Calculated properties

* LiCu₃TiTe₄ [P4̄3m]: DFT-HSE06 calculated widest band gap in the vicinity of the Fermi level 1.770 eV, calculated gap between the highest occupied and lowest unoccupied levels 1.770 eV [measured: band gap 1.34 eV (powder, diffuse reflectance)]
* NbVO5 [Pnma], P substituting for O (site 4 of 4), 1 in 20: r2SCAN+D3(BJ) calculated widest band gap in the vicinity of the Fermi level 0.602 eV, calculated gap between the highest occupied and lowest unoccupied levels 0.602 eV
* beta-tellurium(VI) oxide, substitutional tungsten on the tellurium site (W_Te), 1 in every 8 substituted: DFT-HSE06 calculated widest band gap in the vicinity of the Fermi level 3.272 eV, calculated gap between the highest occupied and lowest unoccupied levels 3.272 eV [measured: undoped TeO3 (R-3c): optical gap 3.1 eV (at an unstated temperature, by diffuse reflectance)]
* La₂OS₂ [Ibam], substitutional nitrogen on the oxygen site (N_O), 1 in every 6 substituted: DFT-HSE06 (remark: doubtful) calculated widest band gap in the vicinity of the Fermi level 1.081 eV
* Ba₄PtO₆ [R3̄c], substitutional iron on the platinum site (Fe_Pt), 1 in every 4 substituted: DFT-HSE06 (remark: doubtful: the run may have ended in a false, metastable or unconverged electronic or spin state) calculated widest band gap in the vicinity of the Fermi level 2.163 eV, calculated gap between the highest occupied and lowest unoccupied levels 2.163 eV, net μ_spin per cell 2 μB, max. atomic spin moment ms 2.326 μB
* wurtzite-stannite copper cadmium germanium sulfide [Pmn2₁], substitutional mercury on the cadmium site (Hg_Cd), 1 in every 4 substituted: DFT-HSE06 calculated widest band gap in the vicinity of the Fermi level 1.527 eV, calculated gap between the highest occupied and lowest unoccupied levels 1.527 eV [measured: undoped Cu2CdGeS4 (orthorhombic, Pmn21): band gap 2.05 eV]
* InGa₄BP₆ [P1]: DFT-HSE06 calculated widest band gap in the vicinity of the Fermi level 1.347 eV, calculated gap between the highest occupied and lowest unoccupied levels 1.347 eV
* Al₂B₅N₇ [C2], substitutional phosphorus on the nitrogen site (P_N) (site 1 of 4), 14.3% P doping: GFN1-xTB (tight binding) calculated widest band gap in the vicinity of the Fermi level 2.746 eV, calculated gap between the highest occupied and lowest unoccupied levels 2.746 eV
* Ca3Al3Si2SbO14 [P321]: HSE12 calculated widest band gap in the vicinity of the Fermi level 6.576 eV, calculated gap between the highest occupied and lowest unoccupied levels 6.576 eV
* rhombohedral KNbO3 [R3m], Ge substituting for Nb, 1 in 7: DFT-HSE06 calculated widest band gap in the vicinity of the Fermi level 3.272 eV, calculated gap between the highest occupied and lowest unoccupied levels 0.000 eV
* cubic perovskite strontium titanium oxide, substitutional hafnium on the strontium site (Hf_Sr), 1 in every 8 substituted: BEEF-vdW (remark: doubtful: the moment doesn't fit the electron count, so bands are partly filled on this k-mesh) calculated widest band gap in the vicinity of the Fermi level 2.155 eV, calculated gap between the highest occupied and lowest unoccupied levels 0.000 eV [measured: undoped SrTiO3 (Pm-3m): band gap 3.2 eV (powder, photoelectrochemical photocurrent spectrum)]
* Bi₂InSe₄I [C2/m], neutral selenium vacancy (V_Se) (next to 2 Bi and 1 In), simulation box of 24 atoms: GW (G0W0 from HSE06) calculated widest band gap in the vicinity of the Fermi level 1.594 eV, calculated gap between the highest occupied and lowest unoccupied levels 1.594 eV